Calculations on Mo2Nb (space group No. 69) with vdW-DF-cx (remark: without LO-TO splitting) yield a highest zone-center phonon of 240 cm⁻¹. Calculations on Al4GaIn2P7 (space group No. 44) with LDA (remark: doubtful: it includes the strain energy of another functional's geometry) yield a formation energy of -0.46 eV per atom. With LDA, we obtain for Cu2OSe (space group No. 156) a density of 6.509 g/cm³, a mean distance to the nearest neighbour of 1.992 Å, a lattice constant a of 3.516 Å, a lattice constant c of 15.87 Å and a mean distance from the O site to its first shell of neighbours of 2.006 Å. With SevenNet-l3i5 (machine-learned potential), we obtain for Ge5Si3Sn2 (space group No. 119) a lowest optical phonon at the zone centre (negative if imaginary) of 45.54 cm⁻¹. Calculations on Ag2Sr (space group No. 74) (+3% biaxial strain in the (001) plane) with GGA-PBE yield a longest distance from Sr to its first shell of neighbours of 4.241 Å and a strain normal to the (001) plane of -2.720 %. With r²SCAN, we obtain for HfSe8Ti2Zr (space group No. 21) (-2.25% biaxial strain in the (010) plane) a lattice constant a of 7.206 Å, a lattice constant b of 11.35 Å, a lattice constant c of 7.208 Å, a density of 5.620 g/cm³, a mean distance to the nearest neighbour of 2.547 Å and a shortest distance from Ti to its first shell of neighbours of 2.536 Å. With PET-OMat-S (machine-learned potential), we obtain for Ta2MoCN2 (space group Amm2) a shear modulus (Hill average) of 162.9 GPa and a Young's modulus (Hill average) of 414.8 GPa. With r²SCAN, we obtain for Ni2MnIn (space group Fm-3m) a magnetic moment of 1.22 μB per atom. In the lab, it shows a saturation moment per atom of 1.1 μB (powder, ground-state spontaneous magnetisation). With GGA-PBEsol, we obtain for Mg2O3Zn (space group No. 164) (-0.75% biaxial strain in the (0001) plane) a volume of 9.4 Å³ per atom. With GGA-PBE, we obtain for PdCoSi2 (space group P21/m) a formation energy of -0.54 eV per atom. With GGA-PBEsol, we obtain for GeMg2O6Si (space group No. 9) a shortest distance from Mg to its first shell of neighbours of 2.001 Å and a longest distance from Mg to its first shell of neighbours of 2.392 Å. With GGA-PBEsol, we obtain for CoGa3 (space group P42/mnm) (-1.5% uniaxial strain along [001], other dimensions held) (remark: doubtful: the average over energy may be far from the value at the Fermi level itself, and can even change the other way) a density of states within about 0.4 eV of the Fermi level of 0.323 states/eV per atom. Calculations on MoSSe (space group P-3m1) with PET-OMAD-S+D3(BJ) (machine-learned potential) yield a bulk modulus of 76 GPa. Calculations on WCrO6 (space group P4/mmm) (at 3 GPa) with LDA yield a volume of 12.4 Å³ per atom. Calculations on PbSiGe2 (space group P-4m2) (+0.5% biaxial strain in the (001) plane) with r²SCAN yield a volume of 26.1 Å³ per atom. With GFN1-xTB (tight binding), we obtain for columbite titanium dioxide a volume of 9.2 Å³ per atom. As measured, TiO2 (P42/mnm) has a volume of 10.41 Å³/atom (diffraction). With r²SCAN, we obtain for NbO6Pb2Ti (space group No. 25) a density of states within about 0.2 eV of the Fermi level of 0.260 states/eV per atom. With HSE06@PBE, we obtain for GaAl2As3 (space group P3m1) (+1% biaxial strain in the (0001) plane) a theoretical band gap of 1.66 eV. Calculations on Bi2YLuO6 (space group P3m1) with GGA-PBEsol yield an electron effective mass of 0.45 electron masses. With GGA-PBE, we obtain for MgPb4Se3Te2 (space group No. 160) (remark: without LO-TO splitting) a highest zone-center phonon of 205 cm⁻¹. With GGA-PBE, we obtain for Ca2O6TiZr (space group No. 225) (on the lattice of Sr2ZrTiO6) an electron effective mass of 0.63 electron masses. With GGA-PBE, we obtain for Pb2ZrTiO6 (space group P4mm) (-1% uniaxial strain along [110]) (remark: doubtful) a shortest distance from Zr to its first shell of neighbours of 1.948 Å. With r²SCAN, we obtain for HfN4TiZr2 (space group No. 12) (-1% uniaxial strain along [001]) a longest distance from Hf to its first shell of neighbours of 2.216 Å and a mean transverse strain of 0.269 %. Calculations on 1T-FeCl2 (space group P-3m1) with rev-vdW-DF2 yield a volume of 20.1 Å³ per atom. Experimentally, FeCl2 (R-3m) has a volume of 21.91 Å³/atom (diffraction).